## C2P2TiV3 in P3m1, neutral vacancy on the vanadium sublattice (v_V) (site 2 of 3), 32 atoms per supercell
HSE06 results
mean density of states in a window of roughly ±0.4 eV centred on E_F: 0.293 states/eV per atom

## ClFeMoO4 in P4/nmm
r2SCAN+rVV10 results
remark: not the ground state
length of lattice vector a: 6.660 Å
cell parameter along the c axis: 5.236 Å
crystallographic density D_x: 3.592 g cm⁻³
⟨d_NN⟩: 1.855 Å
average interlayer distance d: 5.236 Å
expt.: a = 6.685, c = 5.089 Å (diffraction)

## Co5Cr in Amm2, (010)-oriented surface, film thickness 3.7 Å
r2SCAN results
remark: doubtful: it includes the strain energy of another functional's geometry
γ_surf: 2.79 J m⁻²

## HfTaMnAu9 in I4/mmm
N12 results
remark: doubtful: it includes the strain energy of another functional's geometry
E_f: 0.09 eV atom⁻¹

## 3C-CSi, Au dopant on a Si site (Au_Si), 1 in every 27 substituted
LDA results
remark: doubtful: it includes the strain energy of another functional's geometry
ΔE_sub: 5.91 eV

## N3ZnZr4 in P63/mmc, neutral vacancy on the Zn sublattice (V_Zn), 48 atoms per supercell
HISS results
mean density of states in a window of roughly ±0.4 eV centred on E_F: 0.340 states/eV per atom

## As4HgIn4Se in R3m, (11-20)-oriented surface, film thickness 6.5 Å
r2SCAN+D3(BJ)+SOC results
remark: doubtful: it includes the strain energy of another functional's geometry
γ_surf: 0.64 J m⁻²

## In5Ir2 in C2/c
r2SCAN results
mean density of states in a window of roughly ±0.4 eV centred on E_F: 0.264 states/eV per atom